Calculations on InSnBi [Pnma] (under biaxial strain of +1% in the (010) plane) with r²SCAN yield a length of lattice vector a of 9.765 Å, a b-axis lattice constant of 3.255 Å, a cell parameter along the c axis of 11.26 Å, a calculated density of 8.210 g cm⁻³, an average nearest-neighbor distance ⟨dNN⟩ of 3.191 Å and a smallest first-neighbour distance of bismuth of 3.160 Å.

Calculations on Chevrel-phase Mo3Te4 with GGA-PBEsol yield a length of lattice vector a of 10.11 Å, a cell parameter along the c axis of 11.74 Å, a calculated density of 7.661 g cm⁻³ and an average nearest-neighbor distance ⟨dNN⟩ of 2.695 Å. Measurements on it find a = 10.179, c = 11.674 Å (trigonal Chevrel phase, hexagonal setting, diffraction).

With GGA-PBEsol, we obtain for PrVOSe2 [C2/m] (under biaxial strain of -1% in the (001) plane) a length of lattice vector a of 11.24 Å, a b-axis lattice constant of 3.763 Å, a cell parameter along the c axis of 8.287 Å, a calculated density of 6.929 g cm⁻³, an average nearest-neighbor distance ⟨dNN⟩ of 2.303 Å and a smallest first-neighbour distance of vanadium of 1.952 Å.

Calculations on Ti2Mo2CN [Imm2] (under biaxial strain of -1.5% in the (100) plane) with r²SCAN yield a length of lattice vector a of 4.237 Å, a b-axis lattice constant of 4.209 Å, a cell parameter along the c axis of 8.375 Å, a calculated density of 6.976 g cm⁻³, an average nearest-neighbor distance ⟨dNN⟩ of 2.027 Å and a smallest first-neighbour distance of titanium of 2.002 Å.

With r2SCAN+rVV10, we obtain for Pb3Ni2O5 [Cmmm] a length of lattice vector a of 3.848 Å, a b-axis lattice constant of 21.39 Å, a cell parameter along the c axis of 3.457 Å, a calculated density of 9.558 g cm⁻³ and an average nearest-neighbor distance ⟨dNN⟩ of 2.072 Å.

With r²SCAN, we obtain for Mg2Mo4NiRh5 [I4/mmm] (under biaxial strain of +2% in the (001) plane) a length of lattice vector a of 4.015 Å, a cell parameter along the c axis of 21.83 Å, a calculated density of 9.492 g cm⁻³, an average nearest-neighbor distance ⟨dNN⟩ of 2.687 Å, a smallest first-neighbour distance of nickel of 2.733 Å and a longest Ni–neighbour distance in the first coordination sphere of 2.839 Å.

Calculations on C6H8Cl6Cu2N4 [P-1] (under biaxial strain of -1.6% in the (001) plane) with r2SCAN+D3(BJ) (remark: not the ground state) yield a length of lattice vector a of 3.748 Å, a b-axis lattice constant of 9.000 Å, a cell parameter along the c axis of 10.79 Å, a calculated density of 2.433 g cm⁻³, an average nearest-neighbor distance ⟨dNN⟩ of 1.429 Å and a smallest first-neighbour distance of chlorine of 2.046 Å. Experimentally, C6H8Cl6Cu2N4 (P-1) has a = 3.878, b = 9.271, c = 10.716 Å (single crystal, 293 K, single-crystal X-ray diffraction, on the paper's own axes).

Calculations on Pb4AtI7 [Cm] with r2SCAN+rVV10 yield a length of lattice vector a of 29.47 Å, a b-axis lattice constant of 4.566 Å, a cell parameter along the c axis of 7.905 Å, a calculated density of 6.246 g cm⁻³, an average nearest-neighbor distance ⟨dNN⟩ of 3.242 Å and a conventional unit cell angle β of 105.6 degrees.

Calculations on CrV2WN4 [P-6m2] (18% unlike-species pairs, P-6m2 ordering) with r²SCAN yield a length of lattice vector a of 2.774 Å, a cell parameter along the c axis of 10.68 Å, a calculated density of 9.186 g cm⁻³ and an average nearest-neighbor distance ⟨dNN⟩ of 2.074 Å.

Calculations on HfTe2 [P63mc] (under biaxial strain of -1.6% in the (0001) plane) with r2SCAN+D3(BJ) yield a length of lattice vector a of 3.906 Å, a cell parameter along the c axis of 13.84 Å, a calculated density of 7.878 g cm⁻³, an average nearest-neighbor distance ⟨dNN⟩ of 2.866 Å, a smallest first-neighbour distance of hafnium of 2.864 Å and a longest Hf–neighbour distance in the first coordination sphere of 2.869 Å.

With r2SCAN+D3(BJ), we obtain for TaSe5 [Cmcm] (at 4.5 GPa) a length of lattice vector a of 3.445 Å, a b-axis lattice constant of 12.39 Å, a cell parameter along the c axis of 12.02 Å, a calculated density of 7.450 g cm⁻³, an average nearest-neighbor distance ⟨dNN⟩ of 2.569 Å and a smallest first-neighbour distance of selenium of 2.499 Å.

Calculations on Li2HPS4 [P1] with HSE06 (remark: doubtful: two programs disagree under PBEsol) yield a length of lattice vector a of 5.385 Å, a b-axis lattice constant of 5.493 Å, a smallest first-neighbour distance of hydrogen of 1.348 Å and a longest H–neighbour distance in the first coordination sphere of 1.348 Å.

Calculations on Ca4VBi5O13 [Pm] with PBE+U yield a length of lattice vector a of 5.824 Å, a b-axis lattice constant of 7.116 Å, a cell parameter along the c axis of 9.223 Å and a conventional unit cell angle β of 105.4 degrees.

Calculations on Fe4O5 [Cmcm] with GGA-PBEsol (remark: not the ground state) yield a length of lattice vector a of 2.802 Å, a b-axis lattice constant of 9.548 Å, a cell parameter along the c axis of 12.46 Å, a calculated density of 6.045 g cm⁻³ and an average nearest-neighbor distance ⟨dNN⟩ of 1.946 Å. Experiment gives it a = 2.891, b = 9.802, c = 12.58 Å (orthorhombic, N=3 member, X-ray diffraction, on the paper's own axes).

With r²SCAN, we obtain for Ti4Ru3Al [Pmmm] a length of lattice vector a of 3.113 Å, a b-axis lattice constant of 4.361 Å, a cell parameter along the c axis of 8.702 Å, a calculated density of 7.333 g cm⁻³ and an average nearest-neighbor distance ⟨dNN⟩ of 2.643 Å.

With r²SCAN, we obtain for TaN [P63mc] a length of lattice vector a of 3.138 Å, a cell parameter along the c axis of 6.097 Å, a calculated density of 12.45 g cm⁻³ and an average nearest-neighbor distance ⟨dNN⟩ of 1.966 Å. In experiments on TaN (phase not stated), the density is 13800 kg/m³.

With r²SCAN, we obtain for tetragonal tungsten bronze K2LaNb5O15 [P4/mbm] (under biaxial strain of -1.2% in the (001) plane) a length of lattice vector a of 12.47 Å, a cell parameter along the c axis of 3.939 Å, a calculated density of 4.995 g cm⁻³, an average nearest-neighbor distance ⟨dNN⟩ of 2.047 Å, a smallest first-neighbour distance of oxygen of 1.888 Å and a longest O–neighbour distance in the first coordination sphere of 2.032 Å.

With r²SCAN, we obtain for NbMoCr3C2 [Cm] (-2% uniaxial deformation along [001]) a length of lattice vector a of 8.580 Å, a b-axis lattice constant of 2.939 Å, a cell parameter along the c axis of 6.503 Å, a calculated density of 8.210 g cm⁻³, an average nearest-neighbor distance ⟨dNN⟩ of 2.130 Å and a smallest first-neighbour distance of chromium of 2.038 Å.

With GGA-PBEsol, we obtain for CrAu2 [I4/mmm] a length of lattice vector a of 3.395 Å, a cell parameter along the c axis of 8.437 Å, a calculated density of 15.22 g cm⁻³ and an average nearest-neighbor distance ⟨dNN⟩ of 2.765 Å.

Calculations on Cd3HgZn4Se8 [R3m] with r²SCAN yield a length of lattice vector a of 4.164 Å, a cell parameter along the c axis of 82.52 Å, a calculated density of 5.753 g cm⁻³, an average nearest-neighbor distance ⟨dNN⟩ of 2.514 Å, a smallest first-neighbour distance of cadmium of 2.616 Å and a longest Cd–neighbour distance in the first coordination sphere of 2.651 Å.

Calculations on Pt2PdNi4 [C2/m] (spins ferromagnetic) with GGA-PBEsol yield a length of lattice vector a of 11.02 Å, a b-axis lattice constant of 2.654 Å, a cell parameter along the c axis of 6.357 Å, a calculated density of 13.92 g cm⁻³, an average nearest-neighbor distance ⟨dNN⟩ of 2.508 Å and a conventional unit cell angle β of 110.2 degrees.

With r2SCAN+D3(BJ), we obtain for C4HClN2S2 [P21/c] (at 1.5 GPa) a length of lattice vector a of 7.341 Å, a b-axis lattice constant of 10.72 Å, a cell parameter along the c axis of 7.605 Å, a calculated density of 2.020 g cm⁻³, an average nearest-neighbor distance ⟨dNN⟩ of 1.350 Å and a smallest first-neighbour distance of carbon of 1.082 Å.

With r²SCAN, we obtain for In3Ga4SbAs6 [Cm] (under biaxial strain of +1% in the (001) plane) a length of lattice vector a of 18.51 Å, a b-axis lattice constant of 4.219 Å, a cell parameter along the c axis of 10.20 Å, a calculated density of 5.385 g cm⁻³, an average nearest-neighbor distance ⟨dNN⟩ of 2.522 Å and a smallest first-neighbour distance of gallium of 2.458 Å.

With r²SCAN, we obtain for CuGeSiP3 [Cm] (under biaxial strain of -0.75% in the (100) plane) a length of lattice vector a of 6.522 Å, a b-axis lattice constant of 11.13 Å, a cell parameter along the c axis of 6.411 Å, a calculated density of 3.894 g cm⁻³, an average nearest-neighbor distance ⟨dNN⟩ of 2.236 Å and a smallest first-neighbour distance of germanium of 2.264 Å.

With r2SCAN+D3(BJ), we obtain for AuAgBr5 [C2/m] (+1.6% biaxial strain in the (100) plane) a length of lattice vector a of 11.85 Å, a b-axis lattice constant of 5.228 Å, a cell parameter along the c axis of 7.905 Å, a calculated density of 5.151 g cm⁻³, an average nearest-neighbor distance ⟨dNN⟩ of 2.494 Å and a smallest first-neighbour distance of gold of 2.444 Å.

With GGA-PBEsol, we obtain for NaNCO [R3m] (at 12 GPa) a length of lattice vector a of 3.166 Å, a cell parameter along the c axis of 15.10 Å, a calculated density of 2.470 g cm⁻³, an average nearest-neighbor distance ⟨dNN⟩ of 1.457 Å, a smallest first-neighbour distance of carbon of 1.180 Å and a longest C–neighbour distance in the first coordination sphere of 1.222 Å. When NaNCO (F5_1 type, R3m) at ambient pressure is measured, the density is 1.937 g/cm³. When NaNCO (R3m) at ambient pressure is measured, a = 3.576, c = 15.1 Å.

With r2SCAN+rVV10, we obtain for MgC2 [P42/mnm] a length of lattice vector a of 3.926 Å, a cell parameter along the c axis of 4.899 Å, a calculated density of 2.126 g cm⁻³ and an average nearest-neighbor distance ⟨dNN⟩ of 1.549 Å. In the lab, MgC2 (P42/mnm) shows a = 3.934, c = 5.021 Å (powder, diffraction) and a density of 2.073 g/cm³ (X-ray).

Calculations on Pt5NiGe3 [Amm2] with r²SCAN yield a length of lattice vector a of 3.579 Å, a b-axis lattice constant of 11.52 Å, a cell parameter along the c axis of 6.525 Å, a calculated density of 15.46 g cm⁻³, an average nearest-neighbor distance ⟨dNN⟩ of 2.451 Å and a smallest first-neighbour distance of germanium of 2.385 Å.

With r²SCAN, we obtain for Ba2LaIrO6 [C2/m] a length of lattice vector a of 10.48 Å, a b-axis lattice constant of 6.036 Å, a cell parameter along the c axis of 6.113 Å, a calculated density of 7.383 g cm⁻³, an average nearest-neighbor distance ⟨dNN⟩ of 2.174 Å and a conventional unit cell angle β of 125.3 degrees.

Calculations on Ti2TaIr [Ama2] with r²SCAN yield a length of lattice vector a of 5.051 Å, a b-axis lattice constant of 7.144 Å, a cell parameter along the c axis of 7.118 Å, a calculated density of 12.13 g cm⁻³, an average nearest-neighbor distance ⟨dNN⟩ of 2.590 Å and a shortest Ir nearest-neighbor distance of 2.802 Å.

Calculations on Sc2CF2 [R-3m] with r2SCAN+D3(BJ) yield a length of lattice vector a of 3.266 Å, a cell parameter along the c axis of 21.07 Å, a calculated density of 3.581 g cm⁻³, an average nearest-neighbor distance ⟨dNN⟩ of 2.211 Å, a smallest first-neighbour distance of carbon of 2.270 Å and a longest C–neighbour distance in the first coordination sphere of 2.270 Å.

With r²SCAN, we obtain for AgAl2S4 [P-42m] a length of lattice vector a of 5.056 Å, a cell parameter along the c axis of 6.031 Å, a calculated density of 3.125 g cm⁻³, an average nearest-neighbor distance ⟨dNN⟩ of 2.298 Å, a smallest first-neighbour distance of silver of 2.507 Å and a longest Ag–neighbour distance in the first coordination sphere of 2.507 Å.